Calculated properties

Compound & Space group & Case & Theory & Remark & Result & observed \\
\hline
Hf2C & P-31m, #162 & with the lattice vectors of Ta2C & rSCAN & - & D(E) averaged from about 0.2 eV below to about 0.2 eV above E_F 0.814 states/eV per atom & - \\
Cu2Au7 & P-31m, #162 & - & DFT-LDA & - & enthalpy of formation 0.0 eV/atom & - \\
BaPdAgIn & R3m & - & GGA-PBEsol & - & Debye temperature derived from elastic moduli 187.0 K & - \\
CaMgPtGaO6 & R3, #146 & - & HSE06 hybrid DFT & - & average volume per atom 11 Å³ per atom & - \\
MoNi6Zn & P4/mmm, #123 & - & r²SCAN+rVV10 & - & average volume per atom 11 Å³ per atom & - \\
L12 CrPd3 & - & - & SevenNet-0 (machine-learned potential) & not the ground state & average volume per atom 15 Å³ per atom & - \\
PbAgO2 & P4/mmm & - & HSE06 hybrid DFT & - & calculated electronic band gap 0.0 eV & - \\
Zr3FeZn2 & P4/mmm, #123 & - & HSEsol & - & average volume per atom 18 Å³ per atom & - \\
hexagonal VB2 & - & strained +4.5% in shear between [0001] and [1-100] & GGA-PBEsol & - & D(E) averaged from about 0.2 eV below to about 0.2 eV above E_F 0.396 states/eV per atom; average Fermi velocity 4.995 10⁵ m/s; energy relative to the unstrained structure 11.73 meV atom⁻¹; shear stress σ_s 10.93 GPa & - \\
Sc3Ni2Zn & P4/mmm & - & GGA-PBEsol & - & average volume per atom 16 Å³ per atom & - \\
BaMgIn3 & I-4m2, #119 & under biaxial strain of +1% in the (001) plane & vdW-DF-C09 & - & D(E) averaged from about 0.2 eV below to about 0.2 eV above E_F 0.338 states/eV per atom; energy relative to the unstrained structure 1.399 meV atom⁻¹; direction-averaged in-plane stress σ_ip (positive for tension) 0.654 GPa & - \\
CaAg2SiSe4 & I222, #23 & - & r2SCAN meta-GGA & - & electron effective mass 0.22 m_e & - \\
MgInGaTe4 & I-4 & - & r2SCAN meta-GGA & doubtful & electron effective mass 0.47 m_e & - \\
SiSe2F5 & C2/m & - & v2-sregTM & - & D(E) averaged from about 0.2 eV below to about 0.2 eV above E_F 0.116 states/eV per atom & - \\
Li2InAlSe3S & Cm & - & HSE06 hybrid DFT & - & enthalpy of formation -1.1 eV/atom & - \\
In4PBiSb2 & R3m, #160 & - & DFT-LDA & doubtful: it includes the strain energy of another functional's geometry & enthalpy of formation 0.0 eV/atom & - \\
Ca2CuSnN & P4/mmm, #123 & - & AM05 & - & calculated electronic band gap 0.0 eV & - \\
SrAl2Te4 & P4/nbm & -2% biaxial strain in the (110) plane & DFT-LDA & - & energy relative to the unstrained structure 6.568 meV atom⁻¹; direction-averaged in-plane stress σ_ip (positive for tension) -1.607 GPa & - \\
Ti2SnN & R3m & - & r²SCAN+D3(BJ) & - & bulk resistivity × MFP, basal plane 9.679 10⁻¹⁶ Ω m² & - \\
Mg2BeHgZn2Te3S3 & P1, #1 & - & r2SCAN meta-GGA & - & m_h* (harmonic average over directions) 0.415 m_e; highest Γ-point phonon frequency of the simulation cell 496.2 cm-1; mixing enthalpy with respect to C2 Mg2BeHgZn2Te6 and C2 Mg2BeHgZn2S6 41.10 meV atom⁻¹ & - \\
AlGa2N3 & Imm2, #44 & - & evGW@r²SCAN & - & calculated electronic band gap 4.4 eV & AlGa2N3 (alloy, P63mc): band gap 4.09 eV (film, photoluminescence peak) \\
SrPtSn & P4/nmm & - & SevenNet-l3i5 (machine-learned potential) & - & enthalpy of formation -0.8 eV/atom & - \\
MoNbAl6 & C2/m, #12 & - & GGA-PBEsol & - & net spin moment 0.1 μB per atom & - \\
PtCu2In & I-4m2, #119 & - & r²SCAN+SOC & - & average volume per atom 15 Å³ per atom & - \\
WAg2Cu & P4/mmm & - & GGA-PBEsol & - & average volume per atom 15 Å³ per atom & - \\
BaCrF6 & R-3m, #166 & under 8 GPa & DFT-LDA & - & average volume per atom 12 Å³ per atom & BaCrF6 (R-3m) at ambient pressure: volume 13.83 Å³/atom (diffraction) \\
TiO & P-62m & +3% biaxial strain in the (0001) plane & GFN1-xTB (tight binding) & - & lowest zone-center optical phonon frequency (negative if imaginary) 111.5 cm-1 & - \\
Li2TiI6 & R-3 & - & PET-OMAD-S+D3(BJ) (machine-learned potential) & - & C44 12.80 GPa; Poisson's ratio ν_H in the Hill approximation 0.243 & - \\
Ta5MoN6 & P-62m, #189 & - & PET-OMat-S (machine-learned potential) & - & lowest zone-center optical phonon frequency (negative if imaginary) 138.2 cm-1 & - \\
Sn2NbS3Se3 & P3m1, #156 & under 2 GPa & r²SCAN+D3(BJ) & - & average volume per atom 22 Å³ per atom & - \\
Li3TaSe2Te2 & Cmm2, #35 & - & r²SCAN+D3(BJ) & without LO-TO splitting & maximum zone-center phonon frequency (no LO-TO splitting) 409 cm-1 & - \\
Nb2NiRh3Al6 & I4mm, #107 & - & PET-OMat-S (machine-learned potential) & - & average volume per atom 14 Å³ per atom & - \\